SCAN run on ZnBeSeTe in Pmm2, #25, [001] axis strained uniaxially by +1.2% finished: volume = 22.4 A^3/atom
PET-OMat-S (machine-learned potential) run on Ga2CdSe3Te in P1, #1 finished: volume = 28.8 A^3/atom
r2SCAN+D3(BJ)-ATM run on SrMgPtGe2 in I-4m2, +0.75% biaxial strain in the (001) plane finished: volume = 20.4 A^3/atom
r2SCAN+SOC run on AlAuTi in Cmcm, #63 finished: volume = 16.1 A^3/atom
DFT (PBEsol) run on MnNb8 in I4/mmm, #139 finished: volume = 16.7 A^3/atom
DFT (r2SCAN) run on Li2InI3 in P-4m2, at 4 GPa finished: volume = 29.3 A^3/atom
PBEsol+D3(BJ) run on Rb2LiTeF in P4/mmm, #123 finished: volume = 26.4 A^3/atom
DFT (PBEsol) run on Ni2Cu4Ti2B in I4/mmm, #139 finished: volume = 11.7 A^3/atom
r2SCAN+D3(BJ) run on BiInS in C2/m, #12 finished: volume = 30.1 A^3/atom
mBEEF run on MgLa2Al in P4/mmm finished: volume = 28.8 A^3/atom
HSEsol run on Pt2In2Hf in C2/m, #12 finished: volume = 19.6 A^3/atom
hybrid DFT (HSE06) run on Zn4MgSeTe4 in R3m, #160, at 4 GPa finished: volume = 26.7 A^3/atom
DFT (r2SCAN) run on AuAg2Na3F6 in C2/m, #12 finished: volume = 14.9 A^3/atom
DFT (r2SCAN) run on SnIn2CdO6 in R3, #146, [1-100] axis strained uniaxially by +3% finished: volume = 12.9 A^3/atom
PET-MAD-S 1.6+D3(BJ) (machine-learned potential) run on BiZnCaH in P3m1, #156 finished: volume = 20.1 A^3/atom
hybrid DFT (HSE06) run on TiNbWAl in P4mm finished: volume = 16.4 A^3/atom
DFT (PBEsol) run on GaBAs2 in P-4m2, #115, at 6 GPa finished: volume = 16.9 A^3/atom
N12 run on ScPtCu in Cmcm finished: volume = 16.1 A^3/atom
PET-MAD-S 1.6 (machine-learned potential) run on Zn5S3SeTe in Imm2 finished: volume = 21.9 A^3/atom
hybrid DFT (HSE06) run on Cd3Zn2S4Se in R3m, -1.5% uniaxial strain along [11-20] finished: volume = 23.7 A^3/atom
TPSS run on BeMg3P2O in P4/mmm, #123 finished: volume = 17.3 A^3/atom
MS-PBEl run on Rh2Mo in Immm, #71 finished: volume = 14.2 A^3/atom
PBEsol+D3(BJ) run on antifluorite dimagnesium silicide, biaxially strained by -2% in the (111) plane finished: volume = 20.1 A^3/atom; vs experimental value: unstrained Mg2Si (Fm-3m): volume = 21.34 Å³/atom (diffraction)
hybrid DFT (HSE06) run on Zn2InSb2 in P-3m1 finished: volume = 25.3 A^3/atom
r2SCAN+SOC run on MoNbTaSi6 in P2, #3 finished: volume = 14.1 A^3/atom
DFT (r2SCAN) run on AlGeO3 in P-31m, #162 finished: volume = 11.6 A^3/atom
SevenNet-0 (machine-learned potential) run on MnCu2SiSe4 in Fmm2, #42 finished: volume = 22.1 A^3/atom
GFN1-xTB (tight binding) run on Al3InP3As in Pmm2, #25, biaxially strained by +0.75% in the (001) plane finished: volume = 22.7 A^3/atom
r2SCAN+rVV10 run on RuFrF6 in R-3, #148 finished: volume = 17.4 A^3/atom
PET-OMAD-S (machine-learned potential) run on Lu2Ga2P2SbAs in P2 finished: volume = 22.5 A^3/atom
PET-OMat-S (machine-learned potential) run on Mg3Hg2S5 in R3m, #160 finished: volume = 24.6 A^3/atom
r2SCAN+SOC run on Ti2TaSn in Cmcm finished: volume = 17.9 A^3/atom